First-principles data

When trigonal ordered Ge0.375Si0.625 in P3m1 (-1% isotropic strain within the (0001) plane) is calculated with PBE, the E_strained − E_unstrained is 2.755 meV per atom and the mean in-plane stress σ∥ (positive = tensile) is -2.054 GPa.
When ZrSnSi2O8 in Immm (-4.5% biaxial strain in the (001) plane) is calculated with rigid-ion Morse (force field), the average volume per atom is 9.6 Å3/atom.
We ran PET-OMat-S (machine-learned potential) on tetragonal Ti2Ta2Ru5Ni in P4mm (-1.2% [100] uniaxial strain) and found that its average volume per atom is 14.7 Å3/atom.
We ran GLLB-SC on rhombohedral Ti2Pt2GeSi in R3m (+1% isotropic strain within the (11-20) plane) (remark: doubtful: the pseudopotential, basis or grid may have caused an error) and found that its electron effective mass is 0.55 m0.
We ran PBE on hexagonal zirconium monoarsenide in P63/mmc (NiAs-type starting geometry) and found that its formation energy from the elements is -1.10 eV per atom.
We ran r2SCAN on cubic Ba3WS6 in Fm-3m and found that its unit-cell edge length a is 10.51 Å, its theoretical density is 4.506 g/cm3, its average nearest-neighbor distance is 2.689 Å, its smallest first-neighbour distance of barium is 2.892 Å and its longest Ba–neighbour distance in the first coordination sphere is 3.726 Å.
When trigonal Nb3CN2 in P-3m1 (+2.4% biaxial strain parallel to (0001), zero out-of-plane strain) is calculated with PET-MAD-S 1.6 (machine-learned potential), the E_strained − E_unstrained is 22.05 meV per atom and the mean in-plane stress σ∥ (positive = tensile) is 13.16 GPa.
We ran HSE06@PBE on trigonal ordered InSe0.5S0.5 in P-3m1 and found that its computed Eg (direct) is 1.233 eV.
We ran PBEsol on orthorhombic manganese arsenide in Pnma and found that its average volume per atom is 13.6 Å3/atom.
When rutile titanium dioxide (-0.5% isotropic strain within the (001) plane) is calculated with PBEsol, the average volume per atom is 10.3 Å3/atom. Measurements on unstrained TiO2 (P42/mnm) find a volume of 10.41 Å³/atom (diffraction).
We ran PET-MAD-S 1.6 (machine-learned potential) on tetragonal Ba2PbSnO6 in P4/mmm (-0.75% isotropic strain within the (001) plane) and found that its E_strained − E_unstrained is 1.657 meV per atom and its mean in-plane stress σ∥ (positive = tensile) is -2.360 GPa.
We ran MACE-MPA-0 (machine-learned potential) on Tm4CdHgS8 in F-43m and found that its formation energy from the elements is -1.61 eV per atom.
When lonsdaleite silicon is calculated with WC, the VRH shear modulus G is 60.68 GPa, the Hill-averaged Young's modulus is 149.8 GPa, the relative energy (diamond lattice taken as zero) is 9.70 meV per atom, the VRH Poisson's ratio is 0.235 and the Vickers hardness predicted by an empirical model is 9.163 GPa. When Si (Fd-3m) is measured, the shear modulus is 66.6 GPa (isotropic aggregate from single-crystal data), the Young's modulus is 162 GPa and the Poisson's ratio is 0.223 (isotropic aggregate from single-crystal data). When Si (diamond, Fd-3m) is measured, the Knoop hardness is 1150 kgf/mm² (300 K).
We ran MACE-MPA-0 (machine-learned potential) on rhombohedral ordered InP0.5As0.5 in R3m (+2% [11-20] uniaxial strain) and found that its average volume per atom is 28.3 Å3/atom.
When monoclinic Fe2MnNi in P2/m is calculated with MACE-MPA-0 (machine-learned potential) (remark: not the ground state), the VRH shear modulus G is 73.41 GPa, the Hill-averaged Young's modulus is 185.2 GPa, the VRH Poisson's ratio is 0.261, the speed of sound (longitudinal, polycrystalline) is 5.271 km s⁻¹, the isotropic aggregate VS is 2.996 km s⁻¹ and the ΘD (elastic) is 440.1 K.
We ran HSEsol on a sheet of Al6Se5S (both in-plane lattice constants changed by +2%) and found that its computed energy gap is 2.63 eV.